DFT results

1. InBSb2 (space group P-4m2), +1.6% uniaxial strain along [001], other dimensions held: PBEsol mean nearest-neighbour distance 2.475 Å, minimum first-shell distance around In 2.776 Å, longest In–neighbour distance in the first coordination sphere 2.776 Å
2. In3AlAs2Sb2 (space group P3m1), at 4 GPa: PBEsol volume per atom 27.9 Å³/atom
3. Y2SH4 (space group R-3m): TM effective mass of electrons 0.52 m_e
4. Sn₅STe₄ (space group C2/m): HSE12 calculated band-gap energy 0.22 eV
5. SiSe2 (space group I-42d), at 6 GPa: DD-RSH-CAM calculated band-gap energy 2.67 eV; vs experiment: SiSe2 (phase not stated) at ambient pressure: band gap = 2.4 eV
6. ilmenite CdSnO3 (space group R-3): WC heat of formation -1.45 eV atom⁻¹
7. Rb₂MgH₄ (space group I4/mmm): LDA (remark: without LO-TO splitting) highest Γ-point phonon frequency 1108 1/cm
8. TaS2 (space group R-3m): r²SCAN+D3(BJ) (remark: without LO-TO splitting) highest Γ-point phonon frequency 383 1/cm; vs experiment: TaS2 (2H, P63/mmc): highest zone-centre phonon = 400 cm⁻¹ (Raman spectroscopy)
9. CuPt-ordered InAlP₂ (space group R3m), (0001) plane strained biaxially by -2%: r2SCAN lattice parameter a 3.937 Å, c lattice constant 19.95 Å, density 3.791 g/cm^3, mean nearest-neighbour distance 2.394 Å, minimum first-shell distance around P 2.350 Å, longest P–neighbour distance in the first coordination sphere 2.550 Å
10. Ca₂Pd₃Si (space group R3̄m), (112̄0) plane strained biaxially by +2%: PET-OMat-S (machine-learned potential) (remark: without LO-TO splitting) highest Γ-point phonon frequency 238 1/cm
11. fergusonite lanthanum niobate (space group C2/c), [001] axis strained uniaxially by +0.8%: PBEsol volume per atom 13.6 Å³/atom; vs experiment: unstrained LaNbO4 (C2/c): volume = 13.95 Å³/atom (diffraction)
12. HgZn4Te4S (space group I-4): PET-MAD-S 1.6 (machine-learned potential) frequency of the lowest Γ-point optical mode (negative values denote imaginary frequencies) 46.43 1/cm
13. Nb₃Ta (space group Fm3̄m): PET-MAD-S 1.6 (machine-learned potential) bulk modulus 112 GPa
14. Pb₂Ge₃ (space group R3̄m): LDA electronic DOS in a window of about ±0.2 eV centered on the Fermi energy 0.299 states/eV per atom
15. RhNiCu (space group P4mm): SevenNet-0 (machine-learned potential) frequency of the lowest Γ-point optical mode (negative values denote imaginary frequencies) 78.03 1/cm
16. B2 TiCo: PBEsol+DMFT largest paramagnetic-state d-shell local moment at long times 0.486 μ_B, maximum instantaneous local moment of a d shell 1.627 μ_B, QP mass enhancement 1.694